Simulation summary

tetragonal ordered CaMgSi₀.₇₅Ge₀.₂₅ in I4mm, +1% biaxial strain in the (001) plane
functional: mBJ
theoretical minimum direct energy gap: 0.321 eV

monoclinic HfZrB in P2/m, -1.6% biaxial strain in the (001) plane
functional: GGA-PBEsol
electronic density of states near the Fermi level (within about 0.4 eV): 0.628 states/eV per atom
elastic strain energy: 8.641 meV per atom
mean in-plane stress (negative in compression): -5.264 GPa

rock-salt YSe in Fm3̄m, at 4.5 GPa
functional: r²SCAN
unit-cell parameter a: 5.668 Å
ρ: 6.124 g/cm^3
mean nearest-neighbor separation: 2.834 Å
shortest Se–neighbor distance in the first coordination shell: 2.834 Å
longest Se bond length in the first coordination shell: 2.834 Å
volumetric strain: -4.687 %
experiment: YSe (NaCl type, Fm-3m) at ambient pressure: a = 5.711 Å (298 K)

hexagonal GaBN₂ in P6̄m2
functional: r2SCAN+D3(BJ)
volume per atom: 12.6 Å³ per atom

9R-BaRuO₃
functional: r²SCAN
unit-cell parameter a: 5.754 Å
unit cell dimension c: 21.58 Å
ρ: 6.919 g/cm^3
mean nearest-neighbor separation: 2.169 Å
shortest O–neighbor distance in the first coordination shell: 1.975 Å
longest O bond length in the first coordination shell: 2.007 Å
experiment: a = 5.755, c = 21.621 Å (diffraction)

Hf4CN3 in Cmmm, on the lattice of Ti4CN3
functional: r²SCAN
mean nearest-neighbor separation: 2.127 Å
average distance from the Hf site to its 6 nearest neighbors: 2.131 Å

rhombohedral Ca₃SO₆ in R3̄, on the lattice of Ca3SeO6
functional: LAK
orientationally averaged effective hole mass (harmonic average): 2.640 m_e

monoclinic BaFe₂Sb₄O₁₄ in C2/c
functional: r²SCAN
highest spin moment of any atom: 4.094 μB

trigonal MgCd₅Te₆ in P3m1
functional: MN15
theoretical Eg: 2.54 eV

Hf2NbS3Te3 in P3m1, -2% biaxial strain in the (0001) plane
functional: LDA
electronic density of states near the Fermi level (within about 0.2 eV): 0.507 states/eV per atom

orthorhombic AlNbO₄ in Cmcm
functional: AK13
theoretical Eg: 4.12 eV

orthorhombic ZrCuAl in Imma, +3% uniaxial strain along [010]
functional: r²SCAN
unit-cell parameter a: 5.082 Å
unit-cell parameter b: 5.401 Å
unit cell dimension c: 7.198 Å
ρ: 6.110 g/cm^3
mean nearest-neighbor separation: 2.702 Å
shortest Cu–neighbor distance in the first coordination shell: 2.541 Å

orthorhombic N in Cmcm, at 4.5 GPa
functional: G0W0+BSE
binding energy of the lowest Q = 0 exciton: 4.610 eV
first bright exciton energy EX: 11.34 eV
BSE refractive index at 589 nm: 1.430
experiment: N2 (solid) at ambient pressure: refractive index = 1.22 (at 488 nm, 60 K)

rhombohedral TiVMo₂O₆ in R3, +1% uniaxial strain along [0001]
functional: HSE
remark: doubtful
highest spin moment of any atom: 2.033 μB

orthorhombic LaSeCl in Pmmn
functional: DD-r2SCANH
theoretical minimum direct energy gap: 3.868 eV

trigonal PdIr₆Sn₄ in P3m1
functional: RPA@r2SCAN
remark: doubtful: it includes the strain energy of another functional's geometry
E_f: -0.06 eV per atom